Calculated properties

When NaEuS2 (space group R-3m) is calculated with DFT (PBEsol), the density of states N(E) averaged over approximately EF ± 0.4 eV is 1.288 states/eV per atom, the spin polarisation in the vicinity of the Fermi level is 97.74 % and the largest local spin magnetic moment μ_spin is 6.334 μ_B.
When ZnHg3S2Te2 (space group R3m) (on the lattice of CdHg3S2Te2) is calculated with vdW-DF2 (remark: without LO-TO splitting), the highest-frequency Γ mode without LO–TO splitting is 212 cm⁻¹.
When B11 TiAu (shear strain of +3.38% between the [110] and [001] directions) is calculated with PET-OMat-S (machine-learned potential), the strain-induced change in total energy is 5.354 meV/atom and the stress in shear is 2.964 GPa.
When La2MnCoSi6 (space group Amm2) is calculated with DFT (r2SCAN), the formation enthalpy is -0.50 eV per atom.
When Ti2TaMo3 (space group P3m1) is calculated with MACE-MPA-0 (machine-learned potential), the formation enthalpy is -0.12 eV per atom.
When CO2 (space group R-3c) is calculated with rev-vdW-DF2, the volume per atom is 14.0 A^3/atom. In the lab, CO2 (Pa-3) shows a volume of 14.82 Å³/atom (150 K, diffraction).
When Sn7C (space group Pm) is calculated with DFT (r2SCAN), the volume per atom is 29.7 A^3/atom.
We ran hybrid DFT (HSE06) on ordered LaAlSe0.5S1.5 (space group Pm) and found that its calculated VBM–CBM gap is 1.70 eV.
When sinoite (Si2N2O) is calculated with B1WC, the calculated VBM–CBM gap is 6.50 eV.
When Pd3PtAg2S6 (space group P-3m1) (pressure: 8 GPa) is calculated with B1WC, the calculated VBM–CBM gap is 0.93 eV.
When Lu2In (space group P63/mmc) (at the lattice parameters of Y2In) is calculated with DFT (r2SCAN), the minimum optical phonon frequency ω_min at the Γ point (imaginary modes negative) is 46.32 cm⁻¹.
We ran mTASK on TiSiO4 (space group Pmc21) and found that its calculated direct band gap is 3.589 eV.